Q: What does r2SCANh give for BiO4Y in No. 13?
A: The electronic permittivity is 4.95, the lowest optical vibration at Γ is 32 cm⁻¹ and the highest vibration at Γ, with the longitudinal shift is 674 cm⁻¹.

Task: estimate the r2SCAN0 result for double perovskite Ba2HoNbO6.
Answer: electronic permittivity 4.02, lowest optical vibration at Γ -56 cm⁻¹ and highest vibration at Γ, with the longitudinal shift 844 cm⁻¹

Task: estimate the r²SCAN result for RbHg2Br5 in P21/m.
Answer: electronic permittivity 3.93

Q: What does HSE06, on the structure from r2SCAN+U give for Al4V2O9 in P-3c1?
A: The electronic permittivity is 3.73.

Measurements on S2Sn (P-3m1) find an electronic permittivity of 7.6 (in the basal plane).
Q: What does HSE06+D3 give for 1T-S2Sn?
A: The electronic permittivity is 6.79, the lowest optical vibration at Γ is 218 cm⁻¹ and the highest vibration at Γ, with the longitudinal shift is 373 cm⁻¹.

Q: What does HSE06 give for LiNb3O8 in No. 14?
A: The electronic permittivity is 4.73, the lowest optical vibration at Γ is 62 cm⁻¹ and the highest vibration at Γ, with the longitudinal shift is 936 cm⁻¹.

As measured, InSe (R3m) has an electronic permittivity of 7 (layered, along c, reflectivity).
Task: estimate the HSE06+D3 result for InSe in No. 160.
Answer: electronic permittivity 7.32, lowest optical vibration at Γ 42 cm⁻¹ and highest vibration at Γ, with the longitudinal shift 237 cm⁻¹

Q: What does r²SCAN give for Ba3CdO9Ta2 in No. 164?
A: The electronic permittivity is 4.38, the lowest optical vibration at Γ is 74 cm⁻¹ and the highest vibration at Γ, with the longitudinal shift is 833 cm⁻¹.

Q: What does HSE06 give for Zn2TiO4 in P4322?
A: The electronic permittivity is 4.34, the lowest optical vibration at Γ is 89 cm⁻¹ and the highest vibration at Γ, with the longitudinal shift is 740 cm⁻¹.

Task: estimate the HSE06 result for brannerite-type O6ThTi2.
Answer: electronic permittivity 4.61, lowest optical vibration at Γ 112 cm⁻¹ and highest vibration at Γ, with the longitudinal shift 832 cm⁻¹

Q: What does r2SCAN0 give for GaO3Si in No. 88?
A: The electronic permittivity is 2.60, the lowest optical vibration at Γ is 12 cm⁻¹ and the highest vibration at Γ, with the longitudinal shift is 1212 cm⁻¹.

Task: estimate the HSEsol result for AlPSeZn in No. 160.
Answer: electronic permittivity 6.72, lowest optical vibration at Γ 81 cm⁻¹ and highest vibration at Γ, with the longitudinal shift 484 cm⁻¹

Q: What does HSE06, on the structure from r2SCAN+U+rVV10 give for Fe2O5Sr2 in No. 46?
A: The electronic permittivity is 4.37.

Q: What does r²SCAN give for Cd4S5Zn in No. 160?
A: The electronic permittivity is 5.51, the lowest optical vibration at Γ is 30 cm⁻¹, the highest vibration at Γ, with the longitudinal shift is 330 cm⁻¹ and the mean frequency of the polar vibrations is 229 cm⁻¹.

Task: estimate the HSE06 result for ZnIn2Te4 in I-4.
Answer: electronic permittivity 7.99, lowest optical vibration at Γ 53 cm⁻¹ and highest vibration at Γ, with the longitudinal shift 193 cm⁻¹

Q: What does r²SCAN give for BaO12Sr3Zr4 in No. 6?
A: The electronic permittivity is 4.31, the lowest optical vibration at Γ is 79 cm⁻¹, the highest vibration at Γ, with the longitudinal shift is 791 cm⁻¹ and the mean frequency of the polar vibrations is 146 cm⁻¹.